First-principles data

Pb2ZnO3 (space group P4mm, No. 99), Ag substituting for Zn (site 1 of 2), 1 in 4 | optB88-vdW (remark: doubtful) | calculated largest energy gap near the Fermi level 0.352 eV
montroydite (mercuric oxide), Cu substituting for Hg, 1 in 16 | HSE06+D4 | calculated largest energy gap near the Fermi level 1.990 eV | calculated E_LUMO − E_HOMO 1.990 eV | total spin magnetic moment of the cell 1 μB | maximum site-projected spin moment 0.713 μB [experiment: undoped HgO (Pnma): band gap 2.2 eV]
ordered In0.5GaAl0.5O3 (space group R3, No. 146) | HSE06@PBE | calculated largest energy gap near the Fermi level 4.332 eV | calculated E_LUMO − E_HOMO 4.332 eV
α-quartz SiO2 (space group P3121), F substituting for O, 1 in 18 | LDA | calculated largest energy gap near the Fermi level 3.115 eV | calculated E_LUMO − E_HOMO 0.000 eV [experiment: SiO2 (P3221): optical gap 8.5 eV (the onset of absorption, not the exciton's peak, at 80 K, by optical absorption, on a single crystal)]